Computed values

| Formula | Space group | System | Method | Remark | Mean atomic volume [Å3/atom] | measured |
|---|---|---|---|---|---|---|
| LuTaO4 | Pnc2 | - | PBEsol | doubtful | 12.3 | LuTaO4 (P2/c): volume = 11.92 Å³/atom (diffraction) |
| InGa2Al3P6 | Cm | uniaxial strain ε = -0.8% along [001] | PBEsol | - | 21.0 | - |
| AuAlTe2 | P3m1 | - | PBEsol | - | 30.2 | - |
| HfOs | Pm-3m | - | PBE | - | 17.2 | volume = 16.99 Å³/atom (diffraction) |
| W3Al | Immm | - | EAM (force field) | - | 16.5 | - |
| fluorite-type CoSi2 | Fm-3m | - | PBE | - | 12.8 | volume = 12.87 Å³/atom (diffraction) |
| ZrTiSiGe | Pm | at 3 GPa | LDA | - | 15.8 | - |
| AsSb3 | Cm | +1% biaxial strain parallel to (100) | LDA | - | 27.8 | - |
| cotunnite-type SrH2 | - | - | PET-OMat-S+D3(BJ) (machine-learned potential) | - | 14.4 | volume = 14.93 Å³/atom (293 K, diffraction) |
| tetragonal SrTiO3 | I4/mcm | +1.5% uniaxial strain along [001] | rigid-ion Morse (force field) | doubtful | 12.1 | unstrained SrTiO3 (I4/mcm): volume = 11.84 Å³/atom (diffraction) |
| Sr2CuO2Br2 | I4/mmm | - | PBE+D4 | - | 19.7 | volume = 19.50 Å³/atom (diffraction) |
| FeCo2 | R3m | +1.5% biaxial strain parallel to (10-10) | SevenNet-l3i5 (machine-learned potential) | - | 12.0 | - |
| B1 InAs | - | +0.8% biaxial strain parallel to (111) | SCAN | - | 22.9 | unstrained InAs (F-43m): volume = 27.79 Å³/atom (diffraction) |
| GeSi2N4 | Pm | uniaxial strain ε = -2% along [001] | GFN1-xTB (tight binding) | - | 11.7 | - |
| PtAu | P-6m2 | - | MACE-MPA-0 (machine-learned potential) | - | 16.8 | - |
| Ti2CO2 | I4/mmm | P = 6 GPa | LDA | - | 10.9 | - |